Simulation summary

1. PtRhMoTa [Pmmm, #47]: SCAN+rVV10 electronic DOS in a window of about ±0.2 eV centered on the Fermi energy 0.416 states/eV per atom, mean magnitude of the group velocity on the Fermi surface 6.931 10⁵ m/s
2. TlLi3I4 [Cmmm, #65]: DFT (r2SCAN) CBM effective mass 0.37 m_e
3. WSc5YO12 [P1, #1], +2% biaxial strain parallel to (001), zero out-of-plane strain: DFT (r2SCAN) (remark: without LO-TO splitting) top zone-centre optical mode 805 cm^-1
4. PdAg4Sn [C2/m]: HSEsol computed band gap 0.00 eV
5. Nb2GeC MAX phase [P63/mmc]: hybrid DFT (HSE06) electronic DOS in a window of about ±0.2 eV centered on the Fermi energy 0.284 states/eV per atom
6. HfBa6O8 [Fm-3m, #225], at a pressure of 4 GPa: DFT-PBEsol εs 22.2
7. Cd2Mg2SSe3 [P3m1, #156], +1% isotropic strain within the (11-20) plane: hybrid DFT (HSE06) computed band gap 2.18 eV
8. Ag4PtPd3 [C222, #21]: EAM (force field) bulk elastic modulus 157 GPa
9. Be2SSe [I-42d], at 10 GPa: DFT (LDA) computed band gap 2.32 eV
10. Ga3CuSc2 [P3m1, #156]: DFT-PBEsol C33 147.8 GPa, C44 80.27 GPa, Poisson's ratio νH in the Hill approximation 0.212, longitudinal sound velocity vl (polycrystalline) 5.586 km/s, transverse elastic wave velocity in the polycrystal 3.377 km/s, θD from elastic constants 434.2 K
11. Ba3Zn2As4 [C2/m]: r2SCAN+SOC enthalpy of formation -1.06 eV atom⁻¹
12. InCo2PdSb [P3m1, #156]: MS-PBEl volume per atom 16.1 Å^3/atom
13. dreyerite (VBiO4), uniaxial [001] strain of +4.5%, laterally clamped: hybrid DFT (HSE06) computed band gap 3.84 eV
14. HgCd3S2Te2 [P3m1, #156]: DFT-PBEsol enthalpy of formation -0.39 eV atom⁻¹
15. CuFr5O2Te [P4/mmm, #123], -3% isotropic strain within the (110) plane: HISS (remark: without LO-TO splitting) top zone-centre optical mode 640 cm^-1
16. AgLi5Sb2O8 [P-4, #81]: DFT-PBEsol bulk elastic modulus 60 GPa
17. HfVW [P3m1]: DFT-PBEsol ρ0λ averaged over transport directions 8.251 10⁻¹⁶ Ω m², (ρλ)_ab 9.887 10⁻¹⁶ Ω m², c-axis resistivity scaling figure of merit (ρ0λ) 6.199 10⁻¹⁶ Ω m², Poisson's ratio νH in the Hill approximation 0.400
18. CuSrO2 [Cmcm, #63], -3% isotropic strain within the (010) plane: PET-OMAD-S (machine-learned potential) (remark: without LO-TO splitting) top zone-centre optical mode 638 cm^-1 [observed: unstrained CuSrO2 (Cmcm): highest zone-centre phonon 580 cm⁻¹ (single crystal, polarized far-infrared reflectivity fit)]
19. GaCaH5 [F-43m, #216]: hybrid DFT (HSE06) enthalpy of formation -0.10 eV atom⁻¹
20. WSTe [R3m]: rev-vdW-DF2 volume per atom 21.5 Å^3/atom
21. GaAl2B6 [R-3m, #166]: hybrid DFT (HSE06) enthalpy of formation 0.11 eV atom⁻¹
22. In4TeN3 [Pm-3m, #221]: DFT (r2SCAN) (remark: doubtful: the cell and its end members may not have kept one structure) alloy formation enthalpy from the Fm-3m parent compounds InTe and InN 835.1 meV per atom
23. In5Sb3S3 [Pmm2, #25]: DFT-PBEsol bulk elastic modulus 25 GPa
24. BaAs2B2O7 [R32]: DFT-PBEsol harmonic average of the effective mass of holes over crystal directions 1.293 m_e, polycrystalline shear modulus in the Voigt-Reuss-Hill approximation 41.20 GPa, aggregate Young's modulus Y (VRH) 107.5 GPa, C11 208.0 GPa, C12 70.96 GPa
25. monoclinic Ga2S3 [Cc, #9], +1.2% isotropic strain within the (001) plane: DFT (r2SCAN) computed direct gap Eg,dir 2.314 eV [observed: unstrained Ga2S3 (monoclinic, Cc): band gap 3.05 eV (single crystal, 300 K, thermoreflectance)]
26. Ga3IrLa [I4mm, #107]: N12 lowest zone-center optical phonon frequency (negative if imaginary) 73.51 cm^-1
27. ordered AgGe0.5Sn0.5 [P4/mmm, #123]: HISS (remark: doubtful) mean magnitude of the group velocity on the Fermi surface 12.06 10⁵ m/s
28. Zn3Hg4CdTe8 [P3m1, #156]: Stillinger-Weber (force field) volume per atom 31.6 Å^3/atom
29. AlZnIr2 [I4/mmm, #139]: SevenNet-l3i5 (machine-learned potential) volume per atom 13.8 Å^3/atom
30. GaAsO4 [Cmmm, #65]: hybrid DFT (HSE06) volume per atom 9.5 Å^3/atom [observed: GaAsO4 (P3121): volume 13.61 Å³/atom (173 K, diffraction)]
31. CdAt2 [I-42d, #122]: DFT (r2SCAN) harmonic average of the effective mass of holes over crystal directions 0.547 m_e, Γ-point frequency of the computational cell's topmost phonon branch 128.6 cm^-1
32. CdBe4MgTe6 [P3, #143]: DFT (r2SCAN) enthalpy of formation -0.52 eV atom⁻¹